Simulation summary

formula & symmetry & theory & average volume per atom [A^3/atom] & lab value \\
\hline
low cristobalite (silica) & - & PBE+D3(BJ) & 14 & volume = 14.35 Å³/atom (diffraction) \\
Li$_{4}$Bi$_{2}$NbSbO$_{12}$ & No. 44 & MACE-MPA-0+D3(BJ) (machine-learned potential) & 15 & - \\
AuTeI & P21/c & GGA-PBEsol & 33 & volume = 32.36 Å³/atom (diffraction) \\
Ga3Sc2AlP6 & P31m & GGA-PBEsol & 22 & - \\
SnGe$_{3}$TeSe$_{3}$ & No. 6 & rVV10 & 27 & - \\
Ti$_{2}$CN & No. 166 & GGA-PBE & 10 & - \\
IrCuAl4 & I422 & MACE-MPA-0 (machine-learned potential) & 15 & - \\
NiFe & No. 166 & GGA-PBEsol & 11 & NiFe (P4/mmm): volume = 11.49 Å³/atom (diffraction) \\
ScInO3 & R3c & GGA-PBEsol & 12 & - \\
Ga$_{4}$As$_{3}$P & No. 215 & GFN1-xTB (tight binding) & 24 & - \\
HfZr$_{3}$P$_{4}$I$_{4}$ & No. 156 & MACE-MPA-0+D3(BJ) (machine-learned potential) & 28 & - \\
lanthanum copper oxyselenide & No. 129 & MACE-MPA-0 (machine-learned potential) & 18 & volume = 18.19 Å³/atom (diffraction) \\
NbSn$_{2}$Se$_{6}$ & No. 12 & PBE+D3(BJ) & 24 & - \\
BiSbI6 & R3 & PET-OMat-S+D3(BJ) (machine-learned potential) & 41 & - \\
cesium lead iodide & No. 127 & revPBE+D3(BJ) & 49 & CsPbI3 (Pnma): volume = 47.46 Å³/atom (295 K, diffraction) \\
HfZrTiGeO8 & Pmmm & GGA-PBE & 12 & - \\